Simulation summary

r²SCAN predicts that LaMn2SiGeC [P4mm, tetragonal] has a net magnetization of 0.99 Bohr magnetons per atom.
vdW-DF2 gives HfVSe3Te [P3m1, trigonal] a net magnetization of 0.19 Bohr magnetons per atom.
LDA gives Co4Au5 [I4/mmm] (spins alternating (001) planes) a net magnetization of 0.00 Bohr magnetons per atom.
HSE06 predicts that Ba4CoCuSi6 [Fmm2] has a net magnetization of 0.17 Bohr magnetons per atom.
HSE12 predicts that BaCo2F6 [P-31m] has a net magnetization of 0.67 Bohr magnetons per atom.
PBEsol gives Gd3Se2F4 [I4/mmm] (on the lattice of Gd3S2F4) a net magnetization of 2.25 Bohr magnetons per atom.
BEEF-vdW predicts that CsMnFeO6 [P-31m, trigonal] (remark: not the ground state; doubtful) has a net magnetization of 0.43 Bohr magnetons per atom.
TM gives Mn2PtCu8 [C2/m, monoclinic] (remark: not the ground state) a net magnetization of 0.72 Bohr magnetons per atom.
GAM gives ReF6 [R-3, rhombohedral] (constrained to the MnF6 lattice) a net magnetization of 0.14 Bohr magnetons per atom.
As measured, unstrained Co3Sn2S2 (R-3m) has a saturation moment per atom of 0.1314 μB (single crystal, magnetisation). PBEsol gives Co3Sn2S2 [R-3m] (-1.5% biaxial strain in the (10-10) plane) (remark: doubtful: the smearing may have much effect on the result) a net magnetization of 0.13 Bohr magnetons per atom.
PBEsol predicts that SmSF [P4/nmm] (at 12 GPa) has a net magnetization of 1.67 Bohr magnetons per atom.
rVV10 gives VSn4S6Se4 [P3m1] a net magnetization of 0.07 Bohr magnetons per atom.